hexagonal ZrWN2 (space group P-6, #174) by r²SCAN => average DOS within approximately ±0.4 eV of the Fermi level 0.151 states/eV per atom
tetragonal ZrSn3O8 (space group I-42m, #121) by GGA-PBEsol => theoretical minimum vertical band gap 1.966 eV
orthorhombic Mo3VS8 (space group Imm2, #44), [001] axis strained uniaxially by +1% by GFN1-xTB (tight binding) (remark: doubtful: it relaxed to a cell whose proportions differ from the given one's by over 8%) => volume per atom 17.3 Å^3/atom
trigonal LaLuAl2O6 (space group P-3m1, #164) by HSE => theoretical minimum vertical band gap 5.266 eV
VWO5 (space group I4mm), on the lattice of HfWO5 by GGA-PBEsol => average DOS within approximately ±0.2 eV of the Fermi level 0.369 states/eV per atom, spin polarization around the Fermi energy 79.71 %, largest atomic spin magnetic moment 0.698 Bohr magnetons
B2 VFe, -0.5% (001) biaxial strain by PET-OMat-S (machine-learned potential) => volume per atom 11.9 Å^3/atom [experiment: unstrained VFe (Pm-3m): volume = 12.32 Å³/atom (diffraction)]
SrSc2ZrO6 (space group P21/c) by HSE => theoretical minimum vertical band gap 4.499 eV
monoclinic ZrNbMoN3 (space group P2_1/m, #11) by GGA-PBEsol => volume per atom 10.6 Å^3/atom
α-quartz SiO2 (space group P3_221, #154), +1% (0001) biaxial strain by GGA-PBE => volume per atom 13.7 Å^3/atom [experiment: unstrained SiO2 (P3221): volume = 12.58 Å³/atom (298 K, diffraction)]
trigonal ScInAlN3 (space group P3m1, #156) by GGA-PBEsol => single-crystal elastic constant C33 438.9 GPa, single-crystal elastic constant C44 112.3 GPa, ν_H 0.251, longitudinal wave speed c_L in a polycrystal 8.042 km s⁻¹, transverse elastic wave velocity in the polycrystal 4.637 km s⁻¹, Debye temperature (elastic) 695.4 K
HAlSe2 (space group Pnma) by GGA-PBEsol => E_form -0.51 eV/atom
rhombohedral Sc2InGaO6 (space group R3, #146), ordered, space group R3, 12% unlike pairs by GGA-PBE => ρ 5.205 g/cm³, average nearest-neighbour interatomic distance 2.041 angstrom, cell parameter a 5.338 angstrom, cell parameter along the c axis 28.73 angstrom